At the DFT-r2SCAN level, cubic NiPdIn2 [Fm-3m, No. 225] shows a volume per atom of 16 Å³/atom.

At the r²SCANh level, orthorhombic Cs3LiCu2Te2S [Cmcm, No. 63] shows a volume per atom of 41 Å³/atom.

According to DFT-HSE06, double perovskite Y2CoMnO6 has a volume per atom of 11 Å³/atom.

At the DFT-r2SCAN level, orthorhombic ThRu3 [Cmcm, No. 63] shows a volume per atom of 18 Å³/atom.

According to r²SCAN+rVV10, tetragonal Bi2ZnO4 [P42/mbc, No. 135] has a volume per atom of 16 Å³/atom.

At the DFT-HSE06 level, orthorhombic HfB4O8 [Pnma, No. 62] shows a volume per atom of 8 Å³/atom.

At the DFT-r2SCAN level, tetragonal Ba3GeO5 [P4/mmm, No. 123] shows a volume per atom of 16 Å³/atom.

At the DFT-r2SCAN level, monoclinic Nb3VO10 [C2/c, No. 15] shows a volume per atom of 14 Å³/atom.

According to r²SCAN+rVV10, monoclinic Sc2S3 [P21/m, No. 11] has a volume per atom of 21 Å³/atom.

At the DFT-r2SCAN level, trigonal CsLiMg3(BF4)8 [P-3, No. 147] shows a volume per atom of 16 Å³/atom.

According to DFT-r2SCAN, triclinic Sc17RuTaMo2O36 [P1, No. 1] has a volume per atom of 11 Å³/atom.

According to r²SCAN+U, triclinic Mo7Si16PO47N [P1, No. 1] has a volume per atom of 12 Å³/atom.

At the r²SCAN+rVV10 level, trigonal Ge11TcTe8Se4 [P3m1, No. 156] shows a volume per atom of 25 Å³/atom.

At the r²SCANh level, CuMgBeAlS4 [Pc] shows a volume per atom of 18 Å³/atom.

According to r²SCAN+U, Mg3W4O16 [P-1] has a volume per atom of 12 Å³/atom.

At the DFT-HSE06 level, cubic InI [Fm-3m, No. 225] shows a volume per atom of 44 Å³/atom. When InI (Cmcm) is measured, the volume is 37.35 Å³/atom (diffraction).

At the r²SCAN+rVV10 level, monoclinic In4Se5S [C2/m, No. 12] shows a volume per atom of 25 Å³/atom.

At the DFT-r2SCAN level, FeCoAs4 [P2/m] shows a volume per atom of 15 Å³/atom.

At the DFT-r2SCAN level, tetragonal Co4IrPd4 [I4/mmm, No. 139] shows a volume per atom of 13 Å³/atom.

At the DFT-HSE06 level, TiTaO3N [P21/c] shows a volume per atom of 10 Å³/atom.

According to DFT-r2SCAN, triclinic BeIn2SiS4 [P-1, No. 2] has a volume per atom of 24 Å³/atom.

According to DFT-HSE06, tetragonal KLiBaGeO4 [I-4, No. 82] has a volume per atom of 15 Å³/atom.

At the DFT-HSE06 level, hexagonal Ca3MnN3 [P63/m, No. 176] shows a volume per atom of 16 Å³/atom.

According to DFT-r2SCAN, monoclinic Ti6N7 [Cm, No. 8] has a volume per atom of 10 Å³/atom.

According to DFT-r2SCAN, monoclinic CoAl3O6 [P2, No. 3] has a volume per atom of 8 Å³/atom.

According to DFT-r2SCAN, rhombohedral U3Zr4P8 [R-3m, No. 166] has a volume per atom of 21 Å³/atom.

According to r²SCAN+rVV10, rhombohedral Sr3Se2Br2 [R-3m, No. 166] has a volume per atom of 33 Å³/atom.

At the DFT-r2SCAN level, VMn5RhIr5Pd [I4mm] shows a volume per atom of 14 Å³/atom.

According to DFT-r2SCAN, tetragonal Sc3In(AsO4)4 [P-4m2, No. 115] has a volume per atom of 12 Å³/atom.

At the r²SCAN+rVV10 level, cubic K3SbS3 [P213, No. 198] shows a volume per atom of 30 Å³/atom.

At the r²SCAN+rVV10 level, tetragonal CuAl3PN5 [P-421m, No. 113] shows a volume per atom of 10 Å³/atom.

At the DFT-r2SCAN level, cubic NbIn4 [Im-3m, No. 229] shows a volume per atom of 28 Å³/atom.